{"formula": "PdTe2", "sg": "P-3m1", "case": "at 8 GPa", "xc": "r²SCAN", "a [Å]": 3.977, "c-axis length [Å]": 4.938, "density ρ [g/cm^3]": 8.876, "nearest-neighbor distance averaged over all atoms [Å]": 2.674, "minimum distance from Te to its nearest neighbors [Å]": 2.674, "longest Te–neighbour distance in the first coordination sphere [Å]": 2.674, "experiment": "PdTe2 (Cd(OH)2 (C6) type, P-3m1) at ambient pressure: density 8.3 g/cm³ (single crystal, X-ray density); PdTe2 (Cd(OH)2 type, P-3m1) at ambient pressure: a = 4.037, c = 5.126 Å (293 K, X-ray powder diffraction)"}
{"formula": "NaLiO", "sg": "P4/nmm, tetragonal", "xc": "PBEsol", "a [Å]": 3.364, "c-axis length [Å]": 5.340, "density ρ [g/cm^3]": 2.524, "nearest-neighbor distance averaged over all atoms [Å]": 2.116, "minimum distance from Na to its nearest neighbors [Å]": 2.366, "longest Na–neighbour distance in the first coordination sphere [Å]": 2.974}
{"formula": "Hf2CaBaO6", "sg": "Pmm2, orthorhombic", "case": "at 6 GPa", "xc": "PBEsol", "a [Å]": 4.070, "lattice parameter b [Å]": 5.762, "c-axis length [Å]": 5.824, "density ρ [g/cm^3]": 7.664, "nearest-neighbor distance averaged over all atoms [Å]": 2.136, "minimum distance from Ba to its nearest neighbors [Å]": 2.826}
{"formula": "Ti2SrBaO6", "sg": "P4/mmm, tetragonal", "case": "+1.5% uniaxial strain along [001]", "xc": "PBE", "a [Å]": 3.974, "c-axis length [Å]": 8.092, "density ρ [g/cm^3]": 5.415, "nearest-neighbor distance averaged over all atoms [Å]": 2.154, "minimum distance from Sr to its nearest neighbors [Å]": 2.786, "longest Sr–neighbour distance in the first coordination sphere [Å]": 2.810}
{"formula": "perovskite-type Mn4C", "sg": "Pm-3m", "case": "-3% biaxial strain in the (111) plane", "xc": "PBE", "remark": "doubtful", "a [Å]": 3.726, "density ρ [g/cm^3]": 7.454, "nearest-neighbor distance averaged over all atoms [Å]": 2.008, "minimum distance from Mn to its nearest neighbors [Å]": 1.863, "longest Mn–neighbour distance in the first coordination sphere [Å]": 2.681, "ε_zz (z normal to the (111) plane) [%]": 2.215, "experiment": "unstrained Mn4C (Pm-3m): a = 3.873 Å (X-ray powder diffraction)"}
{"formula": "Co5Cu", "sg": "P-6m2", "xc": "PBE", "a [Å]": 2.497, "c-axis length [Å]": 12.24, "density ρ [g/cm^3]": 8.997, "nearest-neighbor distance averaged over all atoms [Å]": 2.457, "minimum distance from Co to its nearest neighbors [Å]": 2.441, "longest Co–neighbour distance in the first coordination sphere [Å]": 2.575}
{"formula": "Ga2B2N3P", "sg": "Pmm2", "case": "at 6 GPa", "xc": "PBE+D3(BJ)", "a [Å]": 2.629, "lattice parameter b [Å]": 2.836, "c-axis length [Å]": 11.06, "density ρ [g/cm^3]": 4.712, "nearest-neighbor distance averaged over all atoms [Å]": 1.732, "minimum distance from Ga to its nearest neighbors [Å]": 1.841}
{"formula": "PbLi2Si", "sg": "P6_3/mmc, hexagonal", "case": "at 2 GPa", "xc": "PBEsol", "a [Å]": 4.775, "c-axis length [Å]": 8.315, "density ρ [g/cm^3]": 5.040, "nearest-neighbor distance averaged over all atoms [Å]": 2.733}
{"formula": "Sn3ZrS8", "sg": "R-3m, rhombohedral", "case": "+1.5% biaxial strain in the (0001) plane", "xc": "PBEsol", "a [Å]": 7.428, "c-axis length [Å]": 17.76, "density ρ [g/cm^3]": 4.132, "nearest-neighbor distance averaged over all atoms [Å]": 2.576, "minimum distance from Zr to its nearest neighbors [Å]": 2.573, "longest Zr–neighbour distance in the first coordination sphere [Å]": 2.573}
{"formula": "Dy8Fe2Rh3B12", "sg": "C2/m", "xc": "PBE", "a [Å]": 27.80, "lattice parameter b [Å]": 3.603, "c-axis length [Å]": 7.331, "lattice parameter β (conventional cell) [degrees]": 105.2}
{"formula": "GaIn2AsSb2", "sg": "P3m1, trigonal", "case": "at 4.5 GPa", "xc": "PBE", "a [Å]": 4.363, "c-axis length [Å]": 10.71, "density ρ [g/cm^3]": 5.813, "nearest-neighbor distance averaged over all atoms [Å]": 2.620, "minimum distance from Ga to its nearest neighbors [Å]": 2.612, "longest Ga–neighbour distance in the first coordination sphere [Å]": 2.650}
{"formula": "FePtNi6", "sg": "P4/mmm", "case": "-1.5% uniaxial strain along [001]", "xc": "PBE", "a [Å]": 3.626, "c-axis length [Å]": 7.067, "density ρ [g/cm^3]": 10.78, "nearest-neighbor distance averaged over all atoms [Å]": 2.499, "minimum distance from Fe to its nearest neighbors [Å]": 2.478, "longest Fe–neighbour distance in the first coordination sphere [Å]": 2.564}